Simulation summary

Sm3CSb in No. 221 was studied in DFT (PBEsol), where its mass per unit volume equals 8.08 g/cm³ and its total density of states (TDOS) at EF equals 0.57 per eV per atom.
Within DFT (r2SCAN), AlFe2S4 in No. 227 (remark: the magnetic order is undecided) is found to have a magnetic moment per atom of 0.00 μB/atom.
PtYGe in No. 44 was studied in DFT (PBEsol), where its volume per atom equals 19.0 Å^3/atom.
Mg2DyLa in No. 123 was studied in DFT (r2SCAN) (remark: 4f moments left out), where its magnetic moment per atom equals 0.00 μB/atom.
CuPtSbS3 in P21 was studied in DFT (r2SCAN), where its E_form equals -0.30 eV atom⁻¹.
Within DFT (r2SCAN), WLi4O5 in No. 87 is found to have a mass per unit volume of 5.56 g/cm³, a formation energy ΔEcp relative to the most competing phases of 39 meV per atom and a crystal binding energy relative to isolated atoms of 5.20 eV atom⁻¹.
Within DFT (PBE), MnNi2F6 in No. 149 is found to have a mass per unit volume of 4.47 g/cm³, a formation energy ΔEcp relative to the most competing phases of 60 meV per atom and a crystal binding energy relative to isolated atoms of 4.15 eV atom⁻¹.
CdCu2Ca5 in No. 140 was studied in DFT (PBE), where its mass per unit volume equals 3.15 g/cm³, its formation energy ΔEcp relative to the most competing phases equals -16 meV per atom, its crystal binding energy relative to isolated atoms equals 2.36 eV atom⁻¹ and its total density of states (TDOS) at EF equals 0.67 per eV per atom.
Zn2CuCa2Sb3 in No. 194 was studied in hybrid DFT (HSE06), where its magnetic moment per atom equals 0.00 μB/atom.
RuLi3O3 in No. 1 was studied in DFT (r2SCAN), where its magnetic moment per atom equals 0.00 μB/atom.
Mo2CsF7 in No. 123 was studied in r2SCAN+U, where its calculated lowest direct bandgap equals 4.06 eV.
AcMoBO6 in P21 was studied in r2SCAN+rVV10, where its volume per atom equals 13.4 Å^3/atom.
MnO2 in No. 166 was studied in r2SCAN+U, where its E_form equals -1.78 eV atom⁻¹. When MnO2 (phase not stated) is measured, the formation enthalpy is -525 kJ/mol.
Within DFT (PBE), Co2ZrSi5 in No. 65 is found to have a magnetic moment per atom of 0.07 μB/atom.
WCrCl6 in No. 146 was studied in r2SCAN+U, where its volume per atom equals 25.0 Å^3/atom.
Within hybrid DFT (HSE06), LiBaSF in R-3m is found to have an E_form of -2.60 eV atom⁻¹.
La2O2NF in No. 2 was studied in DFT (r2SCAN), where its E_form equals -3.19 eV atom⁻¹.
Within DFT (r2SCAN), OsNaRb2O6 in No. 42 is found to have a magnetic moment per atom of 0.00 μB/atom.
Ir3Fe in No. 221 was studied in DFT (r2SCAN), where its largest atom-resolved magnetic moment equals 3.21 μB, its magnetic polarization J equals 0.00 T, its magnitude of the spin polarisation of the Fermi-level density of states equals 0.0 % and its energy gain of the FM state over the most stable alternative spin configuration equals -53.1 meV per magnetic atom.
pyrochlore Os2Cd2O7 was studied in hybrid DFT (HSE06), where its calculated lowest direct bandgap equals 1.66 eV and its mass per unit volume equals 9.03 g/cm³. As measured, it has a smallest direct gap of 0.16 eV (pyrochlore, 0 K, optical conductivity).
Within DFT (PBE), SrSiH8 in No. 163 is found to have an E_form of -0.13 eV atom⁻¹.
Within r2SCAN+U+rVV10, RbCoO2 in P21/c is found to have a volume per atom of 17.1 Å^3/atom.
Within DFT (r2SCAN), AlLiRb2F6 in No. 166 is found to have a mass per unit volume of 3.93 g/cm³, a formation energy ΔEcp relative to the most competing phases of -23 meV per atom and a crystal binding energy relative to isolated atoms of 4.66 eV atom⁻¹.
Within HSEsol, Li4GeSe4 in No. 23 is found to have a calculated lowest direct bandgap of 3.24 eV and a mass per unit volume of 3.52 g/cm³.
Within DFT (r2SCAN), FeNiSiO4 in No. 74 is found to have a mass per unit volume of 5.10 g/cm³, a crystal binding energy relative to isolated atoms of 5.60 eV atom⁻¹ and a total density of states (TDOS) at EF of 0.25 per eV per atom.
FeW2B2 in No. 127 was studied in DFT (PBEsol), where its calculated electronic band gap equals 0.00 eV.
TiNa3Cl6 in No. 14 was studied in r2SCAN+U, where its mass per unit volume equals 2.38 g/cm³ and its formation energy ΔEcp relative to the most competing phases equals 2 meV per atom.
Within DFT (r2SCAN), Ga4TaHf4Y in No. 6 is found to have a mass per unit volume of 10.71 g/cm³, a formation energy ΔEcp relative to the most competing phases of 124 meV per atom, a crystal binding energy relative to isolated atoms of 5.32 eV atom⁻¹ and a total density of states (TDOS) at EF of 0.84 per eV per atom.
Within hybrid DFT (HSE06), HfOSe in No. 166 is found to have a calculated electronic band gap of 2.35 eV.
Within r2SCAN+D4, As4TeSeS3 in No. 2 is found to have a volume per atom of 27.8 Å^3/atom.
CaSr2F6 in No. 139 was studied in DFT (r2SCAN), where its volume per atom equals 15.2 Å^3/atom.
AlO2H in Pnnm was studied in DFT (PBE), where its compression modulus equals 208 GPa. Measurements on AlO2H (Pmn21) find a bulk modulus of 152 GPa (powder, static compression).